Calculated properties

compound; symmetry; system; theory; remark; result; expt.
2H beta-CuCNS; -; strained +3.6% in shear between [0001] and [1-100]; DFT (PBEsol); -; "lowest Γ-point phonon frequency excluding acoustic modes (imaginary reported as negative) 29.68 cm⁻¹; mean clamped-ion dielectric constant 5.041; directionally averaged long-wavelength refractive index 2.245"; -
pyrite platinum pernitride; -; uniaxial strain ε = +0.75% along [001]; DFT (PBEsol); -; "lowest Γ-point phonon frequency excluding acoustic modes (imaginary reported as negative) 177.9 cm⁻¹; mean clamped-ion dielectric constant 18.65; directionally averaged long-wavelength refractive index 4.318"; -
magnesium zirconium oxide (MgZr2O5); Cmcm, orthorhombic; -; DD-RSH-CAM+SOC; -; calculated band-gap energy 7.81 eV; -
thallium cobalt trichloride; P63/mmc, hexagonal; (10-10) biaxial strain, ε = -2.4%; DFT (PBEsol); -; net magnetic moment μ 0.59 μB per atom; -
NaAg2GaCl6; R3; on the lattice of NaAg2InCl6; G0W0+BSE; -; real part of the complex refractive index at 589 nm with excitonic effects 1.903; -
intermetallic Y4CuZn2Al; R-3m, rhombohedral; -; DFT (PBEsol); without LO-TO splitting; top zone-centre optical mode 249 cm⁻¹; -
calcium platinum oxide (Ca2PtO4); Cmmm, orthorhombic; -; GW (G0W0@HSE06); -; calculated minimum vertical band gap 4.233 eV; -
intermetallic Ag3ZnAl6; P-3m1, trigonal; -; optB86b-vdW; -; calculated band-gap energy 0.00 eV; -
yttrium bismuth oxide (Y2BiO2); I4/mmm, tetragonal; -; optB88-vdW; -; V/N 20.2 A^3/atom; -
hafnium tantalum niobium carbide (HfTa2NbC4); Pmm2, orthorhombic; keeping the HfTa2VC4 lattice; DFT (PBEsol); -; mean density of states in a window of roughly ±0.2 eV centred on E_F 0.315 states/eV per atom; -
Ca2La4In2SO; I4/mmm, tetragonal; -; DFT (PBEsol); -; E_f -1.21 eV/atom; -
intermetallic Mo2Ru; P-3m1, trigonal; -; TPSS; doubtful: it includes the strain energy of another functional's geometry; E_f 0.19 eV/atom; -
GdCuOSe; P4/nmm, tetragonal; -; hybrid DFT (HSE06); -; calculated band-gap energy 2.32 eV; -
intermetallic NbNi4Al5; P4/mmm, tetragonal; -; DFT-LDA; -; mean density of states in a window of roughly ±0.2 eV centred on E_F 0.365 states/eV per atom; -
magnesium indium chloride (MgInCl3); Pm-3m, cubic; -; hybrid DFT (HSE06); -; "ρ_calc 3.292 g/cm³; avg. NN distance r_NN 2.699 Å; a-axis lattice constant 4.984 Å; average distance from the In site to its 12 nearest neighbors 3.525 Å"; -
BaCuO2; Cmmm; -; DFT (r2SCAN); -; "a-axis lattice constant 5.608 Å; unit-cell edge length b 5.611 Å; unit-cell edge length c 3.831 Å; ρ_calc 6.416 g/cm³; avg. NN distance r_NN 2.177 Å; average nearest-neighbor distance around Ba (CN = 8) 2.757 Å"; -
c-boron nitride; -; uniaxial strain ε = +1.2% along [001]; hybrid DFT (HSE06); -; "ρ_calc 3.517 g/cm³; avg. NN distance r_NN 1.561 Å; shortest N–neighbor distance in the first coordination shell 1.561 Å; maximum first-shell bond length around nitrogen 1.561 Å; mean transverse strain ε_trans -0.208 %"; unstrained BN (zincblende, F-43m): density = 3.49 g/cm³ (ceramic, sintered compact)
MgScNO; Pmma, orthorhombic; -; DD-r²SCANH; -; calculated band-gap energy 4.08 eV; -
rubidium sodium bromide (RbNaBr2); R-3m, rhombohedral; -; DFT (r2SCAN); -; static ε_r 5.7; -
Li2TiF6; Fm-3m; -; DFT (PBEsol); -; V/N 12.2 A^3/atom; Li2TiF6 (P42/mnm): volume = 10.64 Å³/atom (diffraction)
MgCd4O5; I4/m; -; SevenNet-0 (machine-learned potential); -; V/N 12.9 A^3/atom; -
intermetallic Y2RuZn; P4/mmm, tetragonal; -; vdW-DF-cx; -; mean density of states in a window of roughly ±0.2 eV centred on E_F 0.669 states/eV per atom; -
LiSnNO; R3m, rhombohedral; keeping the LiGeNO lattice; hybrid DFT (HSE06); -; calculated band-gap energy 2.94 eV; -
PbCdSeTe; R3m; -; SCAN; doubtful: it includes the strain energy of another functional's geometry; E_f -0.46 eV/atom; -